Crystal	Symmetry	Case	experiment	Method	Remark	Atomic volume [Å3/atom]
ReSTe	P-6m2	-	ReSTe (F-43m): volume 21.19 Å³/atom (diffraction)	PBE+D3(BJ)	-	19.9
Ti3Ta3C4Si2	P3m1	-	-	PBEsol	-	12.2
Y2CoAgBi2	R3m	+2% biaxial strain parallel to (0001)	-	MACE-MPA-0 (machine-learned potential)	-	25.3
cubic double perovskite strontium magnesium tungstate	-	at p = 2 GPa	-	PET-OMAD-S+D3(BJ) (machine-learned potential)	-	11.9
VTa2C3	P-3m1	-	-	MACE-MPA-0 (machine-learned potential)	-	10.5
ZrNb3C2N2	Pm	-	-	PBEsol	-	11.3
Bi (elemental bismuth)	Fm-3m	-	Bi (R-3m): volume 35.38 Å³/atom (diffraction)	PBEsol	doubtful	30.2
ScNbH2	Pmmm	+1.6% uniaxial strain along [100]	-	MACE-MPA-0 (machine-learned potential)	-	11.6
SrPbSn2Se6	P4/mmm	-	-	PET-OMat-S (machine-learned potential)	-	30.0
K5NaSe3	P-62m	-	-	r²SCAN	-	36.4
Cd3InGaO6	R3m	at 10 GPa	-	PBE	-	14.0
NbAs (niobium monoarsenide)	I41md	-	volume 17.39 Å³/atom (diffraction)	PBE	-	17.9
GeTaCSn	P3m1	-	-	PBEsol	-	19.0
TaNbO5	Immm	at p = 3 GPa	-	AM05	-	13.6
Ta4InAlC2	P-6m2	-	-	PBEsol	-	14.7
SnSi4C5	R3m	-	-	PBEsol	-	11.4